Simulation summary

When Mg6Sb3As in R-3m (at 4 GPa) is calculated with r²SCAN, the atomic volume is 25.4 Å3/atom. We ran PBEsol on MnCo3 in P4/mmm, No. 123 and found that its atomic volume is 11.0 Å3/atom. We ran PBEsol on ordered In0.5Ga0.5N in Cm, No. 8 and found that its atomic volume is 13.3 Å3/atom. We ran MACE-MPA-0 (machine-learned potential) on CsPbI2Br perovskite in P4/mmm, No. 123 and found that its atomic volume is 49.6 Å3/atom. Measurements on CsPbI2Br (P21/m) find a volume of 48.16 Å³/atom (295 K, diffraction). We ran PBE on CoCuAl2 in P4mm, No. 99 and found that its atomic volume is 13.1 Å3/atom. When Zr3C2 in R3m, No. 160 is calculated with SCAN, the atomic volume is 15.8 Å3/atom. When InTe in C2/m is calculated with LDA, the atomic volume is 30.1 Å3/atom. Experimentally, InTe (Fm-3m) has a volume of 29.22 Å³/atom (diffraction). We ran r²SCAN on Ni2Cu3Al3 in P4mm, No. 99 and found that its atomic volume is 12.3 Å3/atom. We ran LDA on InBr in Cmcm, No. 63 (under uniaxial strain of +1% in the [100] direction) and found that its atomic volume is 28.4 Å3/atom. Experimentally, unstrained InBr (Cmcm) has a volume of 32.67 Å³/atom (diffraction). When GaN ((0001) plane strained biaxially by -0.75%) is calculated with GFN1-xTB (tight binding), the atomic volume is 12.8 Å3/atom. In experiments on unstrained GaN (P63mc), the volume is 11.52 Å³/atom (diffraction). We ran PBE+D3(BJ) on ScTaSb2Cl2 in P2/m, No. 10 (under 2 GPa pressure) and found that its atomic volume is 22.0 Å3/atom. When Li2GaAlO4 in C2/m is calculated with PBEsol, the atomic volume is 8.5 Å3/atom.